When a sheet of WSnS2Se2 is calculated with HSE06 hybrid DFT, the calculated VBM–CBM gap is 0.00 eV.
We ran PET-OMat-S (machine-learned potential) on TaNbCN (P3m1) and found that its single-crystal elastic constant C44 is 152.7 GPa.
We ran optB88-vdW on hexagonal Na3Cl2I (P-6m2) and found that its electron effective mass is 0.39 m₀.
When tetragonal SnO2 (I-42d) is calculated with DFT (PBEsol) (remark: without LO-TO splitting), the highest optical phonon frequency at Γ is 787 cm⁻¹. As measured, SnO2 (rutile, P42/mnm) has a highest zone-centre phonon of 779.5 cm⁻¹ (powder, 80 K, Raman spectroscopy).
When Zn3MoN4 (P21) is calculated with DFT (PBEsol), the average volume per atom is 12.3 Å^3/atom. When Zn3MoN4 (Pmn21) is measured, the volume is 12.33 Å³/atom (295 K, diffraction).
We ran SevenNet-0 (machine-learned potential) on rhombohedral BiRuO3 (R3m) (remark: doubtful: it relaxed to a cell whose proportions differ from the given one's by over 8%) and found that its lowest zone-centre optic mode frequency (negative when imaginary) is -75.86 cm⁻¹.
When ScGaO3 (P63/mmc) (-2.4% biaxial strain in the (11-20) plane) is calculated with PET-OMat-S (machine-learned potential), the average volume per atom is 11.1 Å^3/atom.
When ZrS3 (P21/m) is calculated with GW (G₀W₀@PBE), the calculated smallest direct gap is 2.064 eV. In experiments on it, the smallest direct gap is 2.57 eV (ZrSe3 type, single crystal, E perpendicular to b, optical absorption).
When Co3Ag3Sn2 (R-3m) is calculated with DFT (PBEsol), the density ρ is 9.996 g/cc, the average distance from each atom to its closest neighbor is 2.584 angstrom, the a-axis length is 4.351 angstrom, the lattice parameter c is 22.43 angstrom and the average of the 14 shortest interatomic distances from the Ag site is 2.966 angstrom.
When trigonal W2MoS6 (P3m1) ((0001) plane strained biaxially by -1.5%) is calculated with r2SCAN+D3(BJ), the lattice strain perpendicular to the (0001) planes is 0.782 %.
We ran DFT (PBE) on monoclinic ordered Hf0.5Ti0.5S2 (Pc) and found that its calculated VBM–CBM gap is 0.56 eV.
We ran DFT (PBE) on cubic Sc4Al3Ru (Im-3m) and found that its bulk modulus is 93 GPa.
When orthorhombic TiMo (Cmmm) is calculated with DFT-LDA, the density of states within about 0.2 eV of the Fermi energy is 1.067 states/eV per atom and the average v_F is 4.934 10⁵ m/s.
We ran DFT (PBE) on orthorhombic TaSbO5 (Cmmm) and found that its average volume per atom is 19.0 Å^3/atom.
When orthorhombic In2GaNAs2 (Imm2) is calculated with DFT (PBE), the average volume per atom is 22.4 Å^3/atom.
When WC-type NbN (under uniaxial strain of +1% in the [1-100] direction) is calculated with DFT (PBEsol), the lowest zone-centre optic mode frequency (negative when imaginary) is 519.2 cm⁻¹.
We ran DFT (PBEsol) on monoclinic ordered Sn0.25Si0.75O2 (C2/m) (remark: doubtful: it includes the strain energy of another functional's geometry) and found that its formation energy is -2.40 eV atom⁻¹.
When cubic CsGeBr3 (Pm-3m) is calculated with TASK, the electron effective mass is 0.15 m₀.
We ran PET-OMat-S (machine-learned potential) on tetragonal V5CN4 (I4/m) (remark: without LO-TO splitting) and found that its highest optical phonon frequency at Γ is 739 cm⁻¹.
We ran PBE+D3(BJ) on trigonal ordered In0.25Ga0.75Te0.25Se0.75 (P3m1) (under uniaxial strain of +1% in the [11-20] direction) and found that its E_strained − E_unstrained is 0.473 meV atom⁻¹ and its uniaxial stress (tension positive) is 0.613 GPa.
When orthorhombic TaTi3Si2Ge2 (Pmmm) is calculated with r2SCAN meta-GGA, the a-axis length is 3.637 angstrom, the b-axis lattice constant is 4.566 angstrom, the lattice parameter c is 7.493 angstrom, the density ρ is 7.020 g/cc, the average distance from each atom to its closest neighbor is 2.603 angstrom and the d_min(Ta–first shell) is 2.640 angstrom.
We ran MACE-MPA-0 (machine-learned potential) on tetragonal CoAl5 (P4/mmm) and found that its arithmetic mean of the Voigt and Reuss shear moduli is 37.80 GPa, its E_Hill is 100.5 GPa, its single-crystal elastic constant C11 is 162.4 GPa, its single-crystal elastic constant C12 is 70.81 GPa, its single-crystal elastic constant C13 is 74.30 GPa and its single-crystal elastic constant C33 is 128.0 GPa.
We ran vdW-DF-cx on monoclinic AlBNSb (Cm) (under uniaxial strain of -1.5% in the [010] direction) and found that its average volume per atom is 15.8 Å^3/atom.
We ran optB88-vdW on orthorhombic IrNiCu (Fmm2) and found that its calculated VBM–CBM gap is 0.00 eV.